First-principles data

hexagonal Pd2Si (P63/mmc), at 3 GPa by PBE -> volume 14.2 Å³/atom; vs lab value: Pd2Si (P-62m) at ambient pressure: volume = 13.94 Å³/atom (diffraction)
Y2C3 (I-43d), +2.25% biaxial strain in the (001) plane by LAK -> density of states within about 0.4 eV of the Fermi level 0.318 states/eV per atom
tetragonal CuAgCl2 (P-4m2) by PBEsol -> calculated band gap 0.29 eV
cubic Sn3Sb2 (Pn-3m), +1% biaxial strain in the (001) plane by PBE -> volume 37.8 Å³/atom
trigonal ordered In0.75Ga0.25S (P3m1) by MACE-MPA-0+D3(BJ) (machine-learned potential) -> lowest optical phonon at the zone centre (negative if imaginary) 25.82 cm⁻¹
trigonal ordered Sn0.875Si0.125 (P3m1), -0.75% biaxial strain in the (0001) plane by r2SCAN -> volume 32.9 Å³/atom
rutile CrO2 (P42/mnm) by PBEsol -> lattice constant a 4.394 Å, lattice constant c 2.890 Å, density 4.998 g/cm³, mean distance to the nearest neighbour 1.884 Å; vs lab value: a = 4.41, c = 2.91 Å (tetragonal), density = 4.89 g/cm³ (tetragonal, 298 K)
CdZnTe2 (R3m), -3.6% biaxial strain in the (0001) plane by PBE -> lattice constant a 4.356 Å, lattice constant c 22.82 Å, density 5.751 g/cm³, mean distance to the nearest neighbour 2.697 Å, shortest distance from Cd to its first shell of neighbours 2.790 Å, longest distance from Cd to its first shell of neighbours 2.837 Å